Simulation summary

At the r²SCAN-L level, Pb₂ZnMg₃S₄Se₂ [P1] (in the unit cell of Mg₃ZnCd₂S₄Se₂) shows a mh* (harmonic average over directions) of 1.004 m₀.

According to r²SCAN, Ir₂ScHf [P4₂/mmc] (+2.4% [100] uniaxial strain) has a cell volume per atom of 17.1 Å³ per atom.

According to r²SCAN, Cr5Co [Cmmm] (remark: doubtful) has a cell volume per atom of 12.4 Å³ per atom.

At the HSE06 level, NiCoTa [Cmcm] shows a Debye temperature ΘD from the average sound velocity of 393.2 K.

According to r²SCAN, PtCoIr₂ [P4mm] (↑↓↑↓ spin order) has a net magnetization of 0.00 μB/atom.

At the LDA level, Ti2FeCo [P4/mmm] shows a calculated energy gap of 0.00 eV.

According to r²SCAN, SrNbNO2 [Ima2] (at 5 GPa) has a cell volume per atom of 13.0 Å³ per atom.

At the revTPSS level, CrF₆ [R3̄] (+1.5% equibiaxial strain in (112̄0)) shows a calculated minimum vertical band gap of 1.837 eV.

According to PET-MAD-S 1.6 (machine-learned potential), PdNb₅TiTa [Immm] has a frequency of the lowest Γ-point optical mode (negative values denote imaginary frequencies) of 103.0 cm⁻¹.

According to PBEsol, In2Ga5P5Sb2 [R3m] (at 1 GPa) has a cell volume per atom of 23.6 Å³ per atom.

According to PET-OMat-S (machine-learned potential), ZrMoSi [Pnma] (-2% biaxial strain in the (100) plane) has a strain energy of 14.01 meV per atom and a mean biaxial stress (tension positive) of -6.530 GPa.

According to PBEsol, HgZnSSe [R3m] (+1.5% biaxial strain in the (0001) plane) has a perpendicular strain ε⊥ along the (0001) normal of -1.146 %.

At the LDA (VWN) level, Ni₅Fe₂Mn [Cmmm] shows a net magnetization of 1.31 μB/atom.

According to TASK, Ti5WMn4 [P4/mmm] (at 4 GPa) has a density of states N(E) averaged over approximately EF ± 0.2 eV of 1.030 states/eV per atom.

According to HSE06, Pt₄Ce₃Ge₂Si₂ [Immm] (6 GPa) has a maximum local spin moment of 0.964 μ_B.

According to r²SCAN, Al₅GaAs₄Sb₂ [P3m1] (+5.4% [0001]/[11̄00] shear strain) has a strain energy of 7.133 meV per atom and a shearing stress of 1.686 GPa.

According to r²SCAN, NpN [P6₃/mmc] (remark: doubtful) has a frequency of the lowest Γ-point optical mode (negative values denote imaginary frequencies) of 23.38 cm⁻¹.

At the PBEsol+SOC level, SrPtNi4 [P-6m2] shows a net magnetization of 0.24 μB/atom.

At the vdW-DF2 level, Ca₂LiNaI₆ [R3] (remark: doubtful: it includes the strain energy of another functional's geometry) shows an E_form of -1.80 eV atom⁻¹.

According to PBE+U, SrTi2V2O9 [P1] has a maximum local spin moment of 1.020 μ_B.

In the lab, unstrained CuAlO2 (R-3m) shows a volume of 10.04 Å³/atom (diffraction). At the LAK level, delafossite CuAlO2 [R-3m] (-2% uniaxial strain along [0001]) shows a cell volume per atom of 10.1 Å³ per atom.

At the PBEsol level, LuVBiO [Pmma] shows a cell volume per atom of 20.2 Å³ per atom.

Experiment gives SnBa2O4 (I4/mmm) a density of 6.4 g/cm³ (nanostructure, experimental, nanocrystalline powder, hydrostatic in toluene). According to r²SCAN, SnBa₂O₄ [Fddd] has a D_calc of 5.372 g/cm3, an average distance from each atom to its closest neighbor of 2.164 Å, an a-axis lattice constant of 7.129 Å, a lattice parameter b of 11.36 Å, a unit-cell edge length c of 13.96 Å and a ⟨d⟩ from the Ba site to its 6 NNs of 2.715 Å.

At the LDA level, RuMoNb₂ [P4/mmm] (remark: doubtful) shows a mean Fermi velocity ⟨vF⟩ of 3.612 10⁵ m/s.